First-principles data

[r2SCAN+rVV10] AgBi4S7 [Cm, monoclinic]: atomic volume = 24.5 Å³/atom
[r2SCAN+rVV10] In [Cmcm]: atomic volume = 26.3 Å³/atom [experimental value: In (I4/mmm): volume 25.49 Å³/atom (diffraction)]
[DFT-r2SCAN] CeRhPd6 [P4/mmm, tetragonal]: atomic volume = 16.1 Å³/atom
[r2SCAN+D4] CdGe2I2Br4 [P-3m1, trigonal]: atomic volume = 31.7 Å³/atom